- SnSSe [Cm]: PBE+D3(BJ) lattice constant a 13.57 Å, lattice constant b 3.751 Å, lattice constant c 8.740 Å, density 5.293 g/cm³, mean distance to the nearest neighbour 2.622 Å, β of the conventional cell 103.6 °
- Sn3Si3Ge2 [Cm]: GGA-PBE density of states within about 0.4 eV of the Fermi level 0.179 states/eV per atom, energy of mixing from Sn3Ge5 and Sn3Si5 in the Cm structure 11.59 meV/atom
- AlAsN2O [Cc], (010) surface, 8.7 Å film: GGA-PBEsol surface energy 1.6 J/m2
- Pd6SiGe2 [P-6]: PET-OMAD-S (machine-learned potential) shear modulus (Hill average) 45.23 GPa, Young's modulus (Hill average) 124.6 GPa, highest zone-centre vibration of the computed cell 322.3 cm⁻¹, energy of mixing from Pd2Ge and Pd2Si in the P-62m structure 8.146 meV/atom, Poisson's ratio (Hill average) 0.377, longitudinal speed of sound in a polycrystal 4.713 km/s
- Bi2AlRuO6 [R-3]: GGA-PBEsol density 9.291 g/cm³, mean distance to the nearest neighbour 2.021 Å, lattice constant a 5.591 Å, lattice constant c 12.72 Å, mean distance from Ru to its 6 nearest neighbours 2.050 Å, mean distance from Al to its 6 nearest neighbours 1.913 Å
- TaMnSi4 [C2/m], (100) surface, 11.7 Å film: GGA-PBEsol density of states within about 0.2 eV of the Fermi level 0.472 states/eV per atom, spin polarisation near the Fermi level 5.94 %, largest spin moment on one atom 1.462 μB
- B31 NiSi: r²SCAN volume 12 Å³/atom; vs observed: volume = 12.09 Å³/atom (diffraction)
- CoNiSi4 [R-3m]: RPBE density of states within about 0.4 eV of the Fermi level 0.193 states/eV per atom
- sillimanite (Al2SiO5), Sn_Al (4-fold site), 1 of 8 replaced: revPBE+D3(BJ) net spin moment of the cell 1 μB, largest spin moment on one atom 0.639 μB
- HfZrNbN3 [I4mm]: GGA-PBEsol volume 11 Å³/atom
- AuCu3-type YSn3 [Pm-3m], (1 1 1) slab, 5.4-Å-thick slab: PET-MAD-S 1.6 (machine-learned potential) surface energy 0.6 J/m2
- WSTe [P6_3mc], 2D sheet, layer count 3: MACE-MPA-0+D3(BJ) (machine-learned potential) cleavage energy 0.7 J/m2
- SnGeO4 [I41md], (110) surface, 4.7 Å film: MACE-MPA-0+D3(BJ) (machine-learned potential) surface energy 1.2 J/m2
- cubic CsPbCl3: PBE+D3(BJ) mean electron effective mass 0.27 m_e
- K3TaSb2O9 [Cmmm]: MACE-MPA-0 (machine-learned potential) formation energy -2.1 eV/atom
- Pt3PdSi4 [Pm], Co substituting for Pd, 1 in 4: MACE-MPA-0 (machine-learned potential) substitution energy 0.1 eV
- SnSi5C4Ge2 [P3m1], neutral V_C (site 3 of 4), relative to the pure elements, supercell of 36 atoms: PET-OMat-S (machine-learned potential) formation energy 2.4 eV
- SnCuO2 [Cm]: rVV10 lattice constant a 6.041 Å, lattice constant b 4.217 Å, lattice constant c 9.743 Å, density 5.763 g/cm³, mean distance to the nearest neighbour 1.978 Å, β of the conventional cell 95.83 °
- TiSnS4 [P2/m], neutral S-on-Sn antisite, 24-atom cell, from the pure elements: SevenNet-l3i5 (machine-learned potential) (remark: doubtful: it includes the strain energy of another functional's geometry) formation energy 2.6 eV
- KLaO2 [R-3m], Ba_La, 1 of 7 replaced: GGA-PBEsol calculated widest gap near the Fermi level 3.771 eV, calculated gap between filled and empty levels 0.000 eV
- rock-salt AgCl [Fm-3m]: GGA-PBEsol lattice constant a 5.444 Å; vs observed: a = 5.54 Å
- InAl4P3As2 [R3m]: GGA-PBE volume 23 Å³/atom
- Au4Al [R-3m]: PET-OMat-S (machine-learned potential) volume 18 Å³/atom; vs observed: Au4Al (P213): volume = 16.59 Å³/atom (diffraction)
- Mg4Ag5Cd [P4/mmm], (1 1 0) slab, 9.5-Å-thick slab: GGA-PBE mean distance to the nearest neighbour 2.860 Å, distance between the film's outermost nuclei 7.488 Å, shortest distance between two atoms 2.826 Å